Simulation summary

According to SCAN, neutral He at an interstitial site (Heᵢ) in monoclinic NbNaS₆ (Cc) (32-atom cell, from the pure elements) (remark: doubtful: it includes the strain energy of another functional's geometry) has a ΔEf of 0.20 eV.

According to HSEsol, the (010) surface of Rb2NaMnO4 (P21/m) (5.9 Å film) has a largest local magnetic moment (spin contribution) of 1.632 Bohr magnetons.

According to EV93, RbCl2F (P4/mmm) has an electron band mass of 0.65 m₀.

Experiment gives undoped InYO3 (P63cm) a band gap of 3.8 eV (powder, diffuse reflectance edge). According to r²SCAN0, substitutional Ni on the In site (Ni_In) in hexagonal InYO₃ (P6₃cm) (1 in 6) (remark: doubtful: the moment doesn't fit the electron count, so bands are partly filled on this k-mesh) has a theoretical widest band gap in the vicinity of the Fermi level of 2.391 eV, a theoretical E_gap (HOMO-LUMO) of 0.000 eV, a total spin moment per cell of 1.5 Bohr magnetons and a largest local magnetic moment (spin contribution) of 1.570 Bohr magnetons.

At the DFT (r2SCAN) level, neutral C at an interstitial site (Cᵢ) in orthorhombic Au₃Ba₂Si (Pmm2) (24-atom cell) shows a largest displacement magnitude among host-lattice atoms of 0.477 Å.

According to MACE-MPA-0+D3(BJ) (machine-learned potential), Sb6Se4Te5 (C2/m) has an E_form of -0.20 eV/atom.

According to hybrid DFT (HSE06), substitutional Ti on the Ta site (Ti_Ta) in orthorhombic Ni₅Ta (Cmmm) (1 in 6) (remark: doubtful: it includes the strain energy of another functional's geometry) has a ΔE_sub of -0.35 eV.

At the DFT (PBEsol) level, a neutral Mo vacancy in Ta3Mo (Immm) (36-atom cell, Ta-rich) shows a ΔEf of 3.00 eV.

According to LDA (VWN), neutral Li at an interstitial site (Liᵢ) in trigonal YF₃ (P3̄c1) (24-atom cell) has a theoretical widest band gap in the vicinity of the Fermi level of 7.501 eV and a theoretical E_gap (HOMO-LUMO) of 0.000 eV.

According to HSE06@PBE, a (001) film of KHgSe (about 7 Å thick (on the ordered crystal's own axes), with Rb for the outermost K) has a theoretical electronic band gap of 1.53 eV.

According to DFT (r2SCAN), a neutral In vacancy in La7In (Fm-3m) (32-atom cell) has a D(E) averaged from about 0.4 eV below to about 0.4 eV above EF of 1.318 states/eV per atom.

At the DFT (PBEsol) level, MgZn5O6 (C2/m) shows an average volume per atom of 9.6 A^3/atom.

At the DFT (PBEsol) level, the (001) surface of ScCuSe2 (C2/m) (11.7 Å film) shows an ionization energy of 4.65 eV.

According to r²SCAN+rVV10, tetragonal Al₂Ru₄Sc₃Lu₃ (I4/mmm) (remark: doubtful: it includes the strain energy of another functional's geometry) has an E_form of -0.56 eV/atom.

At the hybrid DFT (HSE06) level, monoclinic Zn₃Hg₃SeS₃Te₂ (Cm) shows a crystal density of 6.439 g/cm3, a mean nearest-neighbour (NN) spacing of 2.483 Å, a lattice constant a of 15.53 Å, a lattice parameter b of 4.215 Å, a c of 10.05 Å and a conventional unit-cell parameter β of 105.7 deg.

At the SOGGA11 level, substitutional Zr (Zr_Rh) in face-centered cubic Rh (1 in 27) shows a D(E) averaged from about 0.4 eV below to about 0.4 eV above EF of 1.363 states/eV per atom.

At the OFR2 level, monoclinic YCaO₄ (Cm) shows a D(E) averaged from about 0.4 eV below to about 0.4 eV above EF of 0.835 states/eV per atom.

According to hybrid DFT (HSE06), tetragonal Cd₅S₂Se₃ (I4̄m2) has a lattice constant a of 4.274 Å, a c of 30.15 Å, a crystal density of 5.204 g/cm3, a mean nearest-neighbour (NN) spacing of 2.607 Å and a closest atom–atom distance of 2.563 Å.

According to DFT (r2SCAN), tetragonal Ag₄Zr(110) (I4/m) (13.9 Å film) has a D(E) averaged from about 0.2 eV below to about 0.2 eV above EF of 0.398 states/eV per atom.

According to OFR2, a neutral As interstitial in MnTi3C2As2 (P3m1) (32-atom cell, from the pure elements) (remark: doubtful: it includes the strain energy of another functional's geometry) has a ΔEf of 5.97 eV.

At the DFT (PBEsol) level, SrMg2Bi2 (C2/m) shows a theoretical electronic band gap of 0.00 eV.

At the r²SCAN+SOC level, tetragonal ZnPd₆Nb (P4/mmm) shows a D(E) averaged from about 0.4 eV below to about 0.4 eV above EF of 0.468 states/eV per atom.

According to r²SCAN+D3(BJ), an atomically thin sheet of triclinic HgTeCl (P1̄) (3 layers) has an ionization energy of 5.54 eV.

At the hybrid DFT (HSE06) level, a slab model of the (101) surface of WGe₂ (about 12 Å thick) shows a D(E) averaged from about 0.2 eV below to about 0.2 eV above EF of 0.320 states/eV per atom.

At the SOGGA level, tetragonal CuRuMo₂(110) (P4mm) (4.5 Å film) shows a work function Φ of 4.61 eV.

At the DFT (r2SCAN) level, rhombohedral AlIn₄N₅ (R3m) shows a lattice constant a of 3.445 Å and a c of 42.54 Å.

At the r²SCAN+D3(BJ) level, an atomically thin sheet of monoclinic InSbSTe₂ (Pm) (1 layer) shows a theoretical electronic band gap of 0.70 eV.

At the r²SCAN+rVV10 level, HfCoSi (Pnma) shows a D(E) averaged from about 0.4 eV below to about 0.4 eV above EF of 0.638 states/eV per atom.

At the PET-OMAD-S (machine-learned potential) level, orthorhombic AuV₂S₄(100) (Imm2) (7.8 Å film) shows a surface formation energy of 1.15 J/m².

According to DFT (PBEsol), substitutional Mo on the Fe site (Mo_Fe) (site 4 of 5) in monoclinic Ni₂Pt₃Fe₇ (P2/m) (1 in 14) has a ΔE_sub of -0.04 eV.

According to DFT (PBEsol), Pt2AgS4 (I41/amd) has a D(E) averaged from about 0.4 eV below to about 0.4 eV above EF of 0.512 states/eV per atom.

At the HSE12s level, a slab model of the (101) surface of Zr₄Mg₅ (about 8 Å thick ({103} on the underlying tetragonal axes), with Zn for the outermost Mg) shows a work function Φ of 3.67 eV.